With DFT (LDA), we obtain for wurtzite lithium bromide [P63mc, hexagonal] (-1.5% uniaxial strain along [1-100]) a calculated Eg of 4.7 eV. Experiment gives unstrained LiBr (Fm-3m) an optical gap of 7.2 eV (lowest absorption peak). Calculations on Hf2Nb3N5 [R-3m, rhombohedral] (at 20 GPa) with DFT (r2SCAN) yield an atomic volume of 10 Å³/atom. With vdW-DF-C09, we obtain for IrAgCuIn [Pmmm] an atomic volume of 16 Å³/atom. With PET-MAD-S 1.6 (machine-learned potential), we obtain for Zn6S5Se [P3m1, trigonal] an atomic volume of 20 Å³/atom. With DFT (PBEsol), we obtain for beta-iron monoboride (+0.8% biaxial strain in the (001) plane) an atomic volume of 8 Å³/atom. In the lab, unstrained FeB (Pnma) shows a volume of 8.23 Å³/atom (300 K, diffraction). Calculations on Hg2SSe [P-4m2, tetragonal] (+0.5% uniaxial strain along [001]) with PET-MAD-S 1.6 (machine-learned potential) yield an atomic volume of 28 Å³/atom. Calculations on InSnTe2 [P4/mmm, tetragonal] with PET-OMat-S (machine-learned potential) yield an atomic volume of 32 Å³/atom. Calculations on Li4InVO6 [Cm, monoclinic] (+1% biaxial strain in the (001) plane, other dimensions held) with DFT (PBEsol) yield an energy difference ΔE with respect to the unstrained lattice of 0.666 meV atom⁻¹ and an average in-plane stress (tensile positive) of 1.316 GPa.